formula, symmetry, case, functional, remark, result, observed
Sc2SeTe2, R-3m, "nanosheet, 1 layer", LDA (VWN), -, calculated energy band gap 0.20 eV, -
MoSSe, P-6m2, "neutral S vacancy (V_S), 24-atom cell", PBE+D3(BJ), -, average outward movement of the atoms coordinating the defect site -0.020 Å; maximum host-atom displacement 0.045 Å, -
Si2N2O, -, "(110) film, about 9 Å thick, with Sb for the outermost N", HSE06@PBE, -, calculated energy band gap 1.20 eV, -
carborundum (SiC), P6_3/mmc, -, PET-OMat-S (machine-learned potential), -, ΔHf 0.52 eV per atom, "SiC (β, cubic, F-43m): formation enthalpy = -65.3 kJ/mol, or -0.338 eV/atom (298 K)"
Sb2Ge3O9, P6_3/m, "nanosheet, 1 layer", LDA, -, cleavage energy Ecl 0.79 J/m2, -
CoCuAl3(11-20) surface, P3m1, 6.1 Å film, LDA, doubtful: it includes the strain energy of another functional's geometry, surface energy per unit area 1.86 J/m2, -
TiPdSi2, Pmn21, "(100) surface, 7.8 Å film", r2SCAN+rVV10, -, work function φ 4.53 eV, -
TaSn3Se8, P2/m, -, PBE+D3(BJ), -, atomic volume 25.0 Å³/atom, -
rock-salt lead monotelluride, -, -, PET-OMat-S (machine-learned potential), -, atomic volume 35.5 Å³/atom, volume = 33.90 Å³/atom (diffraction)
Y2BiO2, I4/mmm, under -0.75% of biaxial strain in the (001) plane (on the ordered crystal's own axes), PBE, -, electronic density of states near the Fermi level (within about 0.4 eV) 0.115 states/eV per atom, -
α-gallia(0001) surface, -, 4.5 Å film, LDA, -, calculated energy band gap 2.42 eV, "bulk Ga2O3 (α, corundum, R-3c): band gap = 5.1 eV"
In3PAsSb(100) surface, Imm2, 8.9 Å film, HSEsol, -, ionization energy 5.15 eV, -
ordered Ga0.2Al0.8As(100) surface, I-4, 4.5 Å film, PBEsol, -, average nearest-neighbor distance 2.584 Å; slab thickness between the outermost nuclei 3.866 Å; min. internuclear distance 2.575 Å, -
Hf4Si3GeO16, P-43m, -, MACE-MPA-0+D3(BJ) (machine-learned potential), -, transverse wave speed cT in a polycrystalline solid 2.402 km s⁻¹; θD^el 282.1 K, -
rhombohedral lanthanum gallium oxide(11-20) surface, -, 8.4 Å film, PET-OMat-S (machine-learned potential), -, surface energy per unit area 0.85 J/m2, -
ordered W0.5Mo0.5SSe, Pm, "nanosheet, 1 layer", HSE06@PBE, -, calculated min. direct gap 2.205 eV, "W0.5Mo0.5SSe (alloy, P63/mmc): optical gap = 1.74 eV (nanostructure, UV-Vis absorbance)"
ordered In0.2Ga0.4Al0.4As, R3m, -, PBE, doubtful: the gap is so narrow that the bands may be inverted, electron effective mass 0.03 m_e, -
FeNiB2, Pmn21, "(100) surface, 4.6 Å film", r²SCAN, doubtful: it includes the strain energy of another functional's geometry, surface energy per unit area 3.19 J/m2, -
Mn2NiAuSb2, R3m, "neutral Mn vacancy (V_Mn) (4-fold site), 24-atom cell", PBEsol, -, electronic density of states near the Fermi level (within about 0.4 eV) 0.306 states/eV per atom; electron spin polarization in an energy window around EF 42.51 %; total magnetic moment per cell 29.03 Bohr magnetons; largest atomic spin magnetic moment 3.774 Bohr magnetons, -
ilmenite-type LiNbO3, R-3, "(0001) surface, 4.7 Å film", MACE-MPA-0+D3(BJ) (machine-learned potential), -, surface energy per unit area 0.68 J/m2, -
ordered Si2.5Ge0.5N4, Pm, "O replacing N (O_N) (site 3 of 8), 1 in 16", PBE, -, calculated widest band gap in the vicinity of the Fermi level 1.952 eV; calculated energy gap between occupied and unoccupied states 0.152 eV, -
ordered Hf0.25Zr0.25Ti0.5Ge0.5Si1.5, C2, -, PBEsol, -, electronic density of states near the Fermi level (within about 0.4 eV) 0.342 states/eV per atom; ΔH_mix relative to HfTiGeSi3 (C2) and ZrTiGeSi3 (C2) 0.003 meV/atom, -
Fe2PtPd, I4/mmm, "(100) surface, 7.6 Å film", r2SCAN+rVV10, doubtful: it includes the strain energy of another functional's geometry, surface energy per unit area 2.42 J/m2, -
H3OF, Pnma, -, HSE06@PBE, -, calculated min. direct gap 9.044 eV, -
zinc tin trioxide (ZnSnO3), C2/m, "(001)-oriented surface, 17.6 Å film", r²SCAN, -, surface energy per unit area 0.79 J/m2, -
wurtzite gallium mononitride, P6_3mc, "neutral Ga vacancy (V_Ga), 36-atom cell", PBE, -, average outward movement of the atoms coordinating the defect site 0.203 Å; maximum host-atom displacement 0.219 Å, -
FePtNi2, Cmmm, "Pd substituting for Ni, 12.5% Pd", PBEsol, -, cell length a 5.151 Å; cell length b 7.256 Å; c 2.633 Å; mean distance between the dopant and its 12 nearest neighbours 2.629 Å; relative variation of the volume per atom 2.436 %, -
w-boron nitride(11-20) surface, -, 6.4 Å film, PBEsol, -, calculated min. direct gap 3.957 eV, "BN (hexagonal (layered), P63/mmc): smallest direct gap = 6.42 eV (film, 300 K, photocurrent excitation spectroscopy)"
Cd3SeTe2, C2, "neutral Te vacancy (V_Te), 24-atom cell", PBE, "doubtful: the average over energy may be far from the value at the Fermi level itself, and can even change the other way", electronic density of states near the Fermi level (within about 0.4 eV) 0.024 states/eV per atom, -
CoGa2O4, Fd-3m, -, revPBE, -, largest atomic spin magnetic moment 2.574 Bohr magnetons, -
ordered In0.5Al0.5P0.5Sb0.5(11-20) surface, P3m1, 4.3 Å film, PBE, -, average nearest-neighbor distance 2.461 Å; slab thickness between the outermost nuclei 3.280 Å; min. internuclear distance 2.317 Å, -
hcp palladium(0001) surface, -, 6.8 Å film, PW91, -, surface energy per unit area 1.37 J/m2, "Pd (fcc, Fm-3m): mean surface energy = 2.1 J/m²"